Calculated properties

At the PBEsol level, KAg$_3$HgC$_6$N$_6$ [No. 149] (remark: doubtful: it relaxed to a cell whose proportions differ from the given one's by over 8%) shows an orientationally averaged effective hole mass (harmonic average) of 0.750 mₑ.
Experimentally, unstrained BaCu2O2 (I41/amd) has a volume of 16.48 Å³/atom (diffraction). At the PBEsol level, BaCu$_2$O$_2$ [No. 141] (ε_[001] = +2%, uniaxial) shows a cell volume per atom of 16.2 A^3/atom.
According to PBEsol, V$_4$O$_5$ [No. 87] (lattice fixed to that of Ti$_4$O$_5$) has an electronic density of states near the Fermi level (within about 0.2 eV) of 0.790 states/eV per atom, a spin polarisation in the vicinity of the Fermi level of 64.65 % and a maximum spin magnetic moment on a single atom of 1.085 Bohr magnetons.
According to r2SCAN, PbSnMgTe$_3$ [No. 12] (C2 chemical order, 57% hetero-pairs) has an effective mass of electrons of 0.26 mₑ.
According to PBEsol, Bi$_2$Te$_3$O$_{10}$ [No. 15] ((001) plane strained biaxially by -1.5%) has an orientationally averaged effective hole mass (harmonic average) of 1.443 mₑ, an energy difference ΔE with respect to the unstrained lattice of 1.887 meV atom⁻¹ and a mean in-plane normal stress in the tension-positive convention of -1.028 GPa.
According to HSE06, NpPd2Si2 [I4/mmm] (+2.4% biaxial strain in the (110) plane) (remark: not the ground state) has an electronic density of states near the Fermi level (within about 0.2 eV) of 0.441 states/eV per atom, a spin polarisation in the vicinity of the Fermi level of 3.92 %, an energy difference ΔE with respect to the unstrained lattice of 10.60 meV atom⁻¹ and a mean in-plane normal stress in the tension-positive convention of 3.822 GPa.
At the HSEsol level, ordered Rb$_{1.5}$K$_{0.5}$CdPb [No. 6] shows a computed energy band gap of 0.39 eV.
At the PET-OMAD-S (machine-learned potential) level, Ba$_3$Al$_2$In$_4$ [No. 12] shows a cell volume per atom of 31.1 A^3/atom.